{"compound": "Ta5NbC6", "space_group": "Cmmm", "method": "PBE", "formation energy [eV per atom]": -0.66}
{"compound": "RhO2", "space_group": "Fm-3m", "method": "LAK", "remark": "doubtful: it includes the strain energy of another functional's geometry", "formation energy [eV per atom]": -0.76, "observed": "RhO2 (P42/mnm): formation enthalpy -244.9 kJ/mol (powder, 298.15 K, solid-state EMF cell)"}
{"compound": "ScIn4Al3N8", "space_group": "Pm", "method": "LDA", "remark": "doubtful: it includes the strain energy of another functional's geometry", "formation energy [eV per atom]": -1.09}
{"compound": "Ti2MnIr", "space_group": "P4/mmm", "method": "PET-OMat-S (machine-learned potential)", "formation energy [eV per atom]": -0.71}
{"compound": "AgGaO2", "space_group": "I-42d", "method": "MACE-MPA-0 (machine-learned potential)", "formation energy [eV per atom]": -1.31}
{"compound": "NiPd", "space_group": "R-3m", "method": "SevenNet-0 (machine-learned potential)", "formation energy [eV per atom]": 0.07}
{"compound": "W2SSe3", "space_group": "P3m1", "method": "PBE+D3(BJ)", "formation energy [eV per atom]": -0.64}
{"compound": "KLiH2O2", "space_group": "Amm2", "method": "SevenNet-l3i5 (machine-learned potential)", "formation energy [eV per atom]": -1.26}
{"compound": "HfTaNi6", "space_group": "P-6m2", "method": "PBE", "formation energy [eV per atom]": -0.43}
{"compound": "ScPb2TaS6", "space_group": "Fm-3m", "method": "PBEsol", "formation energy [eV per atom]": -0.82}
{"compound": "Pd3Ir2NiSi3", "space_group": "Pm", "method": "SevenNet-l3i5 (machine-learned potential)", "formation energy [eV per atom]": -0.62}
{"compound": "K2TaSbO6", "space_group": "P4/mmm", "method": "PBE", "formation energy [eV per atom]": -2.06}